Computed values

cubic O3SrTi (uniaxial strain ∥ [110]: +2%) was studied in PBE, where its V/N equals 12.4 Å³/atom. In experiments on unstrained O3SrTi (Pm-3m), the volume is 11.91 Å³/atom (diffraction).
orthorhombic Al4AuCu in Cccm, #66 was studied in EAM (force field), where its V/N equals 17.3 Å³/atom.
Within SevenNet-0 (machine-learned potential), rhombohedral C4Hf3W in R-3m, #166 (ε_biax = -1.2% in the (11-20) plane) is found to have a V/N of 11.8 Å³/atom.
cubic HfO3Sr in Pm-3m, #221 (external pressure of 12 GPa) was studied in r²SCAN, where its V/N equals 13.1 Å³/atom.
hexagonal N2TaW in P-6, #174 was studied in PET-OMat-S (machine-learned potential), where its V/N equals 11.2 Å³/atom.
orthorhombic SrSnO3 in Pnma was studied in MACE-MPA-0+D3(BJ) (machine-learned potential), where its V/N equals 13.4 Å³/atom. Experiment gives it a volume of 13.07 Å³/atom (diffraction).
Within r²SCAN, orthorhombic AlIn3N6Sc2 in Fmmm, #69 (Fmmm-type order, 50% pairs of dissimilar atoms) is found to have a V/N of 11.6 Å³/atom.
Within PBEsol, rhombohedral AlGaNd2O6 in R-3, #148 is found to have a V/N of 10.9 Å³/atom.
quartz-type GeO2 was studied in LDA, where its V/N equals 12.5 Å³/atom. Measurements on it find a volume of 13.54 Å³/atom (298 K, diffraction).
Within PBEsol, rhombohedral BiFe2O6Ti in R3, #146 is found to have a V/N of 11.3 Å³/atom.
Within SevenNet-0 (machine-learned potential), trigonal AlAs5Ga5P in P3m1, #156 (uniaxial strain ∥ [1-100]: +0.5%) is found to have a V/N of 23.3 Å³/atom.
Within PET-OMat-S+D3(BJ) (machine-learned potential), orthorhombic AuI2K5O2 in Pbam, #55 is found to have a V/N of 27.6 Å³/atom. As measured, AuI2K5O2 (Pbam) has a volume of 27.84 Å³/atom (diffraction).
Within EAM (force field), gamma-CuTi in P4/nmm, #129 is found to have a V/N of 14.8 Å³/atom. When CuTi (P4/nmm) is measured, the volume is 14.22 Å³/atom (diffraction).
Within PBEsol, Bi-IV in Cmce (-0.8% biaxial strain in the (001) plane) is found to have a V/N of 30.6 Å³/atom. In the lab, unstrained Bi (R-3m) shows a volume of 35.07 Å³/atom (78 K, diffraction).
Within rVV10, hexagonal GeN2Zn in P-6m2, #187 is found to have a V/N of 14.1 Å³/atom. Experiment gives GeN2Zn (Pna21) a volume of 11.40 Å³/atom (diffraction).
Within PBE, LiRuCd2 in Fm-3m is found to have a V/N of 17.1 Å³/atom.
rhombohedral AsAuBiBr in R3m, #160 was studied in PET-OMAD-S+D3(BJ) (machine-learned potential), where its V/N equals 28.9 Å³/atom.
ZnSnSb2 in I-42d (+1.6% uniaxial strain along [001]) was studied in BLYP+D3, where its V/N equals 33.3 Å³/atom.
Within SevenNet-0 (machine-learned potential), monoclinic Cd4MgO8Zn3 in Pm, #6 (uniaxial strain ∥ [001]: -2.4%) is found to have a V/N of 14.5 Å³/atom.
trigonal ordered Cd0.5Zn0.5Te in P3m1, #156 was studied in PET-MAD-S 1.6 (machine-learned potential), where its V/N equals 31.8 Å³/atom.
Within PBEsol, CdSiCS in P3m1 is found to have a V/N of 15.5 Å³/atom.
Within PBEsol, RuO2 in P42/mnm (at 3 GPa) is found to have a V/N of 10.2 Å³/atom. In experiments on RuO2 (P42/mnm) at ambient pressure, the volume is 10.45 Å³/atom (diffraction).
rhombohedral C2TaV in R-3m, #166 (uniaxial strain ∥ [0001]: +0.75%) was studied in PBEsol, where its V/N equals 10.0 Å³/atom.
Within rigid-ion Morse (force field), MgZnO2 in R-3m (-3% uniaxial strain along [0001]) is found to have a V/N of 9.1 Å³/atom.